1. CoGe [Pm3̄m, no. 221], in the unit cell of RuGe: DFT (LDA) net magnetic moment μ 0.4 μB per atom
2. TaMoAs2Cl2 [P-6m2], on the lattice of TaMoP2Cl2: DFT (LDA) calculated electronic band gap 0.0 eV
3. CaCd2Zn3O6 [P3m1]: HSE06@PBE calculated lowest direct bandgap 1.731 eV
4. full-Heusler LiPd₂Si: rSCAN calculated electronic band gap 0.0 eV
5. wurtzite InAs [P63mc]: PBE+D3(BJ) formation energy -0.2 eV per atom [measured: InAs (F-43m): formation enthalpy = -58.6 kJ/mol, or -0.304 eV/atom (298 K)]
6. SnO₂ [P6₂22, no. 180], at 4 gigapascals: DFT (r2SCAN) me* 0.39 mₑ [measured: SnO2 (P42/mnm) at ambient pressure: electron mass = 0.3 m_e (density-of-states)]
7. Ga6P4SbAs [Cm]: GFN1-xTB (tight binding) (remark: without LO-TO splitting) ω_max(Γ) 328 cm-1
8. SnP₂S₆, 2D sheet, both in-plane lattice constants changed by +2%: DFT-PBE mean NN distance 2.118 Å, z_max − z_min of the atomic positions 3.383 Å, shortest center-to-vertex distance in the Sn coordination polyhedron 2.633 Å, distance from tin to the furthest atom in its first coordination sphere 2.633 Å
9. ScFe₅ [P6/mmm, no. 191], at 4 gigapascals: DFT-PBE volume change -2.648 %
10. layered Li₂MnO₃, biaxially strained by -1.5% in the (001) plane: DFT (LDA) average volume per atom 8 A^3/atom [measured: unstrained Li2MnO3 (C2/m): volume = 8.24 Å³/atom (diffraction)]
11. Mg2AgCd [Fm-3m], at 8 GPa: PET-MAD-S 1.6 (machine-learned potential) (remark: without LO-TO splitting) ω_max(Γ) 273 cm-1
12. ZnNiO2 [R-3m]: DFT-PBEsol largest local spin magnetic moment μ_spin 1.520 Bohr magnetons
13. Li2GeO3 [Cmc21], -0.5% biaxial strain in the (010) plane: DFT (r2SCAN) energy difference ΔE with respect to the unstrained lattice 0.252 meV per atom, average in-plane stress (tensile positive) -0.765 GPa
14. RuCo₂NiSi₈ [C2/m, no. 12], biaxially strained by -0.5% in the (010) plane: GFN1-xTB (tight binding) energy difference ΔE with respect to the unstrained lattice 0.310 meV per atom, average in-plane stress (tensile positive) -0.796 GPa
15. Sn₅HfCr₄O₁₅ [Cm, no. 8]: PBE+U formation energy -2.1 eV per atom
16. graphite (C) [P6₃/mmc, no. 194], biaxially strained by -0.5% in the (0001) plane: GFN1-xTB (tight binding) energy difference ΔE with respect to the unstrained lattice 2.035 meV per atom, average in-plane stress (tensile positive) -7.712 GPa
17. rock-salt PbTe [Fm-3m], +1% biaxial strain in the (001) plane: DFT (LDA) average volume per atom 33 A^3/atom [measured: unstrained PbTe (Fm-3m): volume = 33.60 Å³/atom (diffraction)]
18. SrYbMg₄Sb₄ [P2/m, no. 10]: PBEsol+U (remark: 4f levels left out) hole effective mass mh* harmonically averaged over directions 0.194 mₑ
19. Ga₂PAs [Pmn2₁, no. 31], uniaxially strained by +2.4% along [010], zero transverse strain: DFT-PBEsol mean NN distance 2.397 Å, shortest center-to-vertex distance in the Ga coordination polyhedron 2.382 Å, distance from gallium to the furthest atom in its first coordination sphere 2.478 Å
20. W₃Mo₅N₈ [P3m1, no. 156], uniaxially strained by +2.4% along [0001], zero transverse strain: DFT (r2SCAN) density of states within about 0.4 eV of the Fermi energy 0.367 states/eV per atom, longitudinal stress in uniaxial tension (+) or compression (−) 17.08 GPa
21. WSSe, sheet, +0.75% biaxial strain in its plane: GFN1-xTB (tight binding) (remark: without LO-TO splitting) ω_max(Γ) 418 cm-1
22. 1T-NiTe₂ [P3̄m1, no. 164], -1% strain applied along the [0001] axis: PBE+D3(BJ) density of states within about 0.2 eV of the Fermi energy 0.522 states/eV per atom, average vF 6.097 10⁵ m/s, energy difference ΔE with respect to the unstrained lattice 0.633 meV per atom, longitudinal stress in uniaxial tension (+) or compression (−) -0.697 GPa
23. Lu₂Zn₁₇ [R3̄m, no. 166], biaxially strained by +0.8% in the (0001) plane: PET-OMAD-S (machine-learned potential) average volume per atom 15 A^3/atom [measured: unstrained Lu2Zn17 (R-3m): volume = 15.85 Å³/atom (diffraction)]
24. ε-Bi₂O₃: SCAN (remark: doubtful: it includes the strain energy of another functional's geometry) formation energy -1.2 eV per atom [measured: Bi2O3 (P21/c): formation enthalpy = -137.1 kcal/mol (291 K)]
25. HfSiC₂ [P3m1, no. 156]: PW91 formation energy -0.1 eV per atom
26. SnGe₃S₂Se₂ [Pm, no. 6], -1.2% strain applied along the [010] axis: DFT-PBEsol hole effective mass mh* harmonically averaged over directions 0.366 mₑ
27. B₂NP [R3m, no. 160], biaxially strained by -2.4% in the (0001) plane: PET-OMAD-S (machine-learned potential) (remark: without LO-TO splitting) ω_max(Γ) 998 cm-1
28. ZrSnSe₄ [P4̄m2, no. 115]: DFT-PBE average volume per atom 26 A^3/atom
29. Pb2SSe [P4/nmm]: rVV10 hole effective mass mh* harmonically averaged over directions 0.141 mₑ
30. LiAgCSe₃ [Cc, no. 9]: DFT-PBE calculated electronic band gap 0.8 eV
31. In₂GaAlN₄ [I4̄, no. 82], biaxially strained by +3% in the (001) plane: DFT-PBEsol (remark: without LO-TO splitting) ω_max(Γ) 646 cm-1
32. Ta₄CrC₅ [R3̄m, no. 166]: DFT (LDA) density of states within about 0.2 eV of the Fermi energy 0.634 states/eV per atom, largest local spin magnetic moment μ_spin 0.001 Bohr magnetons